First-principles data

Within DFT-LDA, MoV₅ in No. 164 (+2.4% biaxial strain in the (0001) plane) is found to have a theoretical band gap of 0.00 eV.
As measured, AlNi2Ti (Heusler, Fm-3m) has a band gap of 0 eV (a metal, no gap). AlNi₂Ti in No. 123 was studied in HSEsol+SOC, where its theoretical band gap equals 0.00 eV.
Within hybrid DFT (HSE06), In₃Ru in No. 136 (+1.2% shear strain between [001] and [110]) is found to have a theoretical band gap of 0.58 eV.
Cd₄SSe₂Te in No. 160 (on the lattice of Hg4SSe2Te) was studied in hybrid DFT (HSE06), where its theoretical band gap equals 0.81 eV.
Se₄Sr₅Te in No. 87 was studied in r²SCAN0, where its theoretical band gap equals 3.86 eV.
AgGaMgSe₃ in No. 8 was studied in hybrid DFT (HSE06), where its theoretical band gap equals 1.27 eV.
When unstrained Al5C3N (alloy, P63/mmc) is measured, the band gap is 2.2 eV. Al₅C₃N in No. 186 (+2% biaxial strain in the (0001) plane, other dimensions held) was studied in hybrid DFT (HSE06), where its theoretical band gap equals 1.77 eV.
Nb₄S₉TeZr in No. 156 was studied in HSE03, where its theoretical band gap equals 0.00 eV.
BKLi₂N₂ in No. 139 was studied in hybrid DFT (HSE06), where its theoretical band gap equals 4.41 eV.
Within PBEsol+D3(BJ)-ATM, AsCaCdH in No. 186 is found to have a theoretical band gap of 1.01 eV.
When unstrained BiNbO4 (phase not stated) is measured, the band gap is 2.6 eV. Within hybrid DFT (HSE06), BiNbO₄ (bismuth niobate) in No. 13 (on the lattice of InNbO4) is found to have a theoretical band gap of 3.09 eV.
MgCaSe2 in R3m was studied in DFT (PBEsol), where its theoretical band gap equals 2.45 eV.
Within OFR2, PtSSe₃Zr in No. 6 is found to have a theoretical band gap of 0.35 eV.
Measurements on MgSiN2 (Pna21) find a band gap of 5.6 eV (X-ray emission and absorption). Within DFT (PBEsol), chalcopyrite MgSiN2 in I-42d is found to have a theoretical band gap of 3.36 eV.
Within DFT-LDA, 1T-manganese diselenide (+2.25% biaxial strain in the (0001) plane, other dimensions held) is found to have a theoretical band gap of 0.00 eV.
In experiments on GeY (Cmcm), the band gap is 0 eV (metallic, no gap). Within optB88-vdW, CrB-type GeY is found to have a theoretical band gap of 0.00 eV.
Within hybrid DFT (HSE06), SbScSnTe₄ in No. 160 (+2% uniaxial strain along [0001], other dimensions held) is found to have a theoretical band gap of 0.70 eV.
Within HISS, Ag₂BGaSSe₃ in No. 1 is found to have a theoretical band gap of 2.67 eV.
CGe₅Si₆ in No. 5 was studied in MS2, where its theoretical band gap equals 0.56 eV.
Cl₅FFr₂GaNa in No. 107 was studied in N12, where its theoretical band gap equals 3.15 eV.
As measured, YPd2B2C (I4/mmm) has a band gap of 0 eV (a metal, no gap). Within hybrid DFT (HSE06), YPd₂B₂C (yttrium palladium borocarbide) in No. 139 is found to have a theoretical band gap of 0.00 eV.
Ge₃Sn₅ in No. 1 was studied in MS-PBEl, where its theoretical band gap equals 0.00 eV.
Within RS-DDH, CdI2-type nickel dioxide (+4.5% shear strain between [11-20] and [0001]) is found to have a theoretical band gap of 2.37 eV.
Li2SiSe3 in Cc was studied in LC-ωPBE, where its theoretical band gap equals 8.43 eV.